C2H6PONSCl2 (P-1): calculated and measured properties

Volume: calculated: r2SCAN+rVV10 12.73 Å³/atom | measured: 13.27 Å³/atom (143 K, diffraction)